DFT results

Compound; Space group; System; Functional; Remark; Volume per atom [A^3/atom]; measured
C5Sn3; R3m; -; AM05; -; 14.0; -
MgCaTe₂; R-3m; biaxial ε∥ = -1.2%, (0001) plane; MACE-MPA-0 (machine-learned potential); -; 29.0; -
Ir₃ScB₂; P6/mmm; -; HSE06; -; 12.7; -
NaK₂H₂F; Cmcm; -; vdW-DF-cx; -; 18.9; -
Zn₂Cd₄SeS₃Te₂; C2; -; r2SCAN+D4; -; 26.6; -
LiIrAs2O6; R3; -; TM; doubtful: it relaxed to a cell whose proportions differ from the given one's by over 8%; 11.2; -
Al₂GaAuCa; I4mm; -; WC; -; 19.7; -
Nb₃B₄; Immm; -; r2SCAN; -; 10.5; volume = 10.97 Å³/atom (diffraction)